compound, space group, case, theory, volume [Å³ per atom], expt.
GeSiO4, Ima2, at 3 GPa, rigid-ion Morse (force field), 16.1, -
vanadium niobium phosphide (VNbP2), P3m1, under 6 GPa pressure, DFT (PBE), 17.4, -
In2BAlAs4, P3m1, -, GFN1-xTB (tight binding), 21.8, -
ordered Sn0.25Si0.75, P3m1, under 3 GPa pressure, PET-OMat-S (machine-learned potential), 22.8, -
α2-trititanium aluminide, -, +0.5% [0001] uniaxial strain, r2SCAN+rVV10, 16.5, "unstrained Ti3Al (P63/mmc): volume 16.72 Å³/atom (300 K, diffraction)"
magnesium tin oxide (MgSn2O4), R3m, -, DFT (LDA), 13.4, -
cubic cadmium difluoride, -, -, DFT (LDA), 12.5, volume 13.03 Å³/atom (diffraction)
orthorhombic germanium(II) telluride, -, (001) in-plane biaxial strain of +2%, r2SCAN+rVV10, 27.8, unstrained GeTe (Fm-3m): volume 27.16 Å³/atom (diffraction)